Computed values

With PET-OMAD-S (machine-learned potential), we obtain for In5AlN3As3 (P3m1) an elastic constant C44 of 20.33 GPa, a Poisson's ratio (Hill average) of 0.349, a Vickers hardness (empirical estimate) of 4.031 GPa, a longitudinal speed of sound in a polycrystal of 4.421 km/s, a transverse speed of sound in a polycrystal of 2.131 km/s and an elastic Debye temperature of 260.9 K. With PBEsol+DMFT, we obtain for CoMn5 (Pmmm) a largest lasting moment of a d shell in the paramagnet of 0.366 μB, a largest instantaneous moment of a d shell of 2.095 μB and a mass enhancement of the quasiparticles of 1.493. Calculations on BeCuGaSe3 (Cm) (Cm order with 57% unlike pairs) with PET-OMat-S+D3(BJ) (machine-learned potential) yield a bulk modulus of 70 GPa. Calculations on TiKCs2F6 (Fm-3m) with PET-OMat-S (machine-learned potential) yield a volume of 19.8 Å³/atom. As measured, TiKCs2F6 (Fm-3m) has a volume of 18.93 Å³/atom (diffraction). With r2SCAN+D3(BJ), we obtain for C10H12As2O4 (P-1) (remark: doubtful) a lattice constant c of 8.537 Å. With AM05, we obtain for Ag4In (R-3m) (remark: doubtful: it includes the strain energy of another functional's geometry) an energy of formation of 0.03 eV/atom. With r2SCAN, we obtain for La4AlSiNO8 (P21/c) a volume of 15.7 Å³/atom. With TM, we obtain for Sc3S4 (C2/m) (remark: doubtful: it includes the strain energy of another functional's geometry) an energy of formation of -2.08 eV/atom.